B19 MoRh [Pmma], +1.5% [100]/[001] shear strain
functional: r2SCAN+D3(BJ)-ATM
density of states within about 0.2 eV of the Fermi level: 0.739 states/eV per atom
mean Fermi velocity: 5.250 10⁵ m/s
energy relative to the unstrained cell: 1.042 meV/atom
shear stress: 1.554 GPa

Bi1 Ge2 Sb1 Te5 [Cm]
functional: r²SCAN
remark: without LO-TO splitting
top optical phonon: 176 cm⁻¹

ordered In0.125Ga0.875Se0.75S0.25 [P3m1]
functional: DD-r2SCANH
calculated smallest direct gap: 2.136 eV

antiperovskite Mn3InN [Pm-3m]
functional: r2SCAN+SOC
net moment: 2.10 μB per atom
observed: saturation moment per atom 0.618 μB (perovskite, ferromagnetic, per Mn atom)

post-perovskite CaRuO3
functional: revTPSS
remark: doubtful: a missing or small moment may come from starting with too little spin, or none
density of states within about 0.4 eV of the Fermi level: 0.671 states/eV per atom

kesterite Cu2CdGeSe4
functional: B1WC
calculated smallest direct gap: 0.906 eV
observed: Cu2CdGeSe4 (tetragonal stannite, I-42m): band gap 1.2 eV (single crystal, 300 K, optical absorption)

Al1 As1 H1 Na1 [P6_3mc], -2% axial strain in the [11-20] direction
functional: GGA-PBEsol
static permittivity: 11.0

Al1 La3 [Pm-3m]
functional: mBEEF
energy of formation: -0.21 eV per atom

BiO2 [C2/c], -2.4% uniaxial strain along [100]
functional: LDA
energy relative to the unstrained cell: 3.926 meV/atom
uniaxial stress, positive in tension: -3.826 GPa

C7 Cr2 Si2 Ti3 [R3m]
functional: SevenNet-l3i5 (machine-learned potential)
elastic constant C44: 16.48 GPa
Poisson's ratio (Hill average): 0.400
longitudinal speed of sound in a polycrystal: 7.613 km/s
transverse speed of sound in a polycrystal: 3.109 km/s
elastic Debye temperature: 463.2 K

ordered LiIn0.5Al0.5Se2 [I-4]
functional: PBEsol+D3
hole mass (harmonic mean over directions): 0.584 m_e

ordered MgP0.5As1.5 [Cmc2_1]
functional: GGA-PBEsol
bulk modulus: 52 GPa